Calculated properties

According to PBEsol, intermetallic PdCoNi6 (No. 123) has a volume of 11.0 Å³/atom. According to MACE-MPA-0 (machine-learned potential), the barium strontium tin oxide Ba2SrSn3O9 (No. 164) has a K0 of 135 GPa. At the PET-OMat-S (machine-learned potential) level, Hf2TiN3 (Immm) (+0.8% biaxial strain in the (001) plane) shows an elastic strain energy of 2.047 meV atom⁻¹ and a ⟨σ∥⟩ (tension positive) of 3.682 GPa. At the PET-OMat-S (machine-learned potential) level, intermetallic CaMgCo2Al8 (No. 65) shows a Voigt–Reuss–Hill shear modulus of 37.48 GPa and a Young's modulus (Voigt–Reuss–Hill average) of 94.21 GPa. At the PBE level, Ga2SeS (Pmn21) (at 2 GPa) shows a volume of 21.8 Å³/atom. At the LDA level, Sc3GaO6 (R3) (on the lattice of In3GaO6) shows an average electron effective mass of 1.65 m0. At the PBE level, yttrium niobate (No. 14) ([001] axis strained by +2.4%, remaining dimensions unchanged) shows an elastic strain energy of 5.846 meV atom⁻¹ and a σ (uniaxial, tension positive) of 6.130 GPa. At the PBEsol level, intermetallic Mn6IrPd (No. 187) (+1.6% axial strain in the [0001] direction) shows a D(E) averaged from about 0.2 eV below to about 0.2 eV above EF of 0.795 states/eV per atom. At the HSE06 level, Cd2MnSeTe2 (Imm2) (-1% biaxial strain in the (001) plane) shows a computed VBM–CBM gap of 1.42 eV. At the PBEsol level, BiScO3 (R3m) (remark: doubtful: it includes the strain energy of another functional's geometry) shows a ΔEf of -2.37 eV/atom. According to PET-OMAD-S+D3(BJ) (machine-learned potential), Hg6S2Se3Te (No. 156) has a volume of 27.5 Å³/atom. According to rigid-ion Morse (force field), cobalt blue (CoAl2O4) (+3.6% equibiaxial strain in (001), other strain components zero) has a lowest zone-centre optic mode frequency (negative when imaginary) of 175.0 cm^-1. According to PET-OMat-S (machine-learned potential), ordered Sn0.5Ge0.5 (No. 186) ([11-20] axis strained by +1.6%, remaining dimensions unchanged) (remark: without LO-TO splitting) has a highest Γ-point phonon frequency of 218 cm^-1. According to PET-OMat-S (machine-learned potential), the zirconium titanium platinum silicide ZrTi6PtSi8 (No. 6) (+2.25% axial strain in the [001] direction) has an elastic strain energy of 2.526 meV atom⁻¹ and a σ (uniaxial, tension positive) of 2.324 GPa. According to PET-MAD-S 1.6 (machine-learned potential), Ta2CSi (No. 166) has a Voigt–Reuss–Hill shear modulus of 81.72 GPa, a Young's modulus (Voigt–Reuss–Hill average) of 216.6 GPa, a C11 of 291.7 GPa, a C12 of 133.2 GPa, a C13 of 169.2 GPa and a C33 of 355.4 GPa. At the PBEsol level, ScCoBC (No. 99) shows a computed VBM–CBM gap of 0.00 eV. According to PBE, sodium bismuth sulfide (No. 166) ((0001)-plane biaxial strain: -1.6%) has an average electron effective mass of 0.24 m0. According to SevenNet-0 (machine-learned potential), V10Pb3Si3 (P-62m) has a volume of 15.7 Å³/atom. At the PET-OMat-S (machine-learned potential) level, SnGeInSb3Te8 (Pm) shows a ΔEf of -0.06 eV/atom. Measurements on unstrained TiO2 (rutile, P42/mnm) find a smallest direct gap of 3.2 eV. At the r²SCANh level, rutile titanium dioxide (-1.6% axial strain in the [001] direction) shows a computed minimum direct energy gap of 3.060 eV. According to SCAN, the iron cobalt boride FeCoB2 (No. 119) has a D(E) averaged from about 0.2 eV below to about 0.2 eV above EF of 0.293 states/eV per atom, a spin polarization around the Fermi energy of -34.64 % and a maximum local spin moment of 2.007 Bohr magnetons. According to vdW-DF-cx, ordered HfS1.5Se0.5 (No. 8) (keeping the Mo2S3Se lattice) has a D(E) averaged from about 0.2 eV below to about 0.2 eV above EF of 0.335 states/eV per atom. At the rVV10 level, the tantalum tungsten molybdenum sulfide TaW2MoS8 (No. 25) (remark: doubtful: it includes the strain energy of another functional's geometry) shows a ΔEf of -0.96 eV/atom. In experiments on BAs (F-43m), the volume is 13.63 Å³/atom (diffraction). According to r²SCAN, wurtzite boron arsenide (No. 186) has a volume of 13.7 Å³/atom.